Simulation summary

At the r2SCAN+rVV10 level, Pb3Sn2S2Se3 (R3m) (-1% biaxial strain in the (11-20) plane) shows a calculated band gap of 0.00 eV.
At the revTPSS level, Cu3Pt (#139) shows a calculated band gap of 0.00 eV. In experiments on Cu3Pt (disordered fcc (A1), Fm-3m), the band gap is 0 eV (metallic, no gap).
At the HSE06 hybrid DFT level, ordered Al0.5Ga0.5N (#31) shows a calculated band gap of 4.27 eV.
At the HSE06 hybrid DFT level, zinc-blende BP (F-43m) shows a calculated band gap of 1.96 eV. Experimentally, BP (F-43m) has a band gap of 2.0 eV (300 K).
According to HSE06 hybrid DFT, Na2GeN2 (#139) ((100)-plane biaxial strain: +1.5%) has a calculated band gap of 1.39 eV.
According to r2SCAN meta-GGA, NiB2 (#194) has a calculated band gap of 0.00 eV.
At the HSE06+D3(BJ) level, Pt3S5O (#146) shows a calculated band gap of 1.54 eV.
According to HSE06 hybrid DFT, sodium carbodiimide (Na2CN2) (#12) has a calculated band gap of 4.22 eV.
At the WC level, Cs3P (#191) shows a calculated band gap of 0.00 eV.
According to N12-SX, HfZrMoIr (#99) has a calculated band gap of 0.00 eV.
According to HSE06 hybrid DFT, Cs2O8IBr (I-4m2) (+1% biaxial strain in the (001) plane) has a calculated band gap of 4.64 eV.
At the rSCAN level, Cd3S2Se (#71) (at a pressure of 1 GPa) shows a calculated band gap of 0.27 eV.
According to HISS, W8Hg (#139) (uniaxially strained by +2.4% along [001]) has a calculated band gap of 0.00 eV.
According to r2SCAN+rVV10+SOC, PbCaF4 (#141) has a calculated band gap of 4.69 eV.
At the HSEsol level, β-mercury(II) sulfide (#216) shows a calculated band gap of 0.33 eV. As measured, HgS (F-43m) has an optical gap of 0.54 eV (film, absorption edge from transmission and reflection).
At the mBEEF level, Sr2Ta2O7 (Cmcm) shows a calculated band gap of 3.36 eV. Measurements on it find a band gap of 4.6 eV.
According to HSE06 hybrid DFT, Pb2Fe2OS2F2 (#139) (fixed Ba2Fe2OS2F2 cell) (remark: doubtful) has a calculated band gap of 1.94 eV.
According to DFT (PBEsol), Nb2RuCu (Cmmm) has a calculated band gap of 0.00 eV.
At the HSE06 hybrid DFT level, yttrium oxytelluride (Y2O2Te) (#139) (uniaxially strained by -0.8% along [100]) shows a calculated band gap of 1.59 eV.
According to DD-RSH-CAM, Fr2CuAgTiTe4 (#21) has a calculated band gap of 2.24 eV.
According to HISS, Be2Ge2BiSb3 (#5) (fixed Be2Si2BiSb3 cell) has a calculated band gap of 0.53 eV.
According to HLE17, Cu2SnTe3 (#44) ((010)-plane biaxial strain: +2%) has a calculated band gap of 0.00 eV.
At the HSE06 hybrid DFT level, Ti3NbN4 (#221) shows a calculated band gap of 0.00 eV.
At the r2SCAN meta-GGA level, Ge3Se4O2 (#1) shows a calculated band gap of 1.66 eV.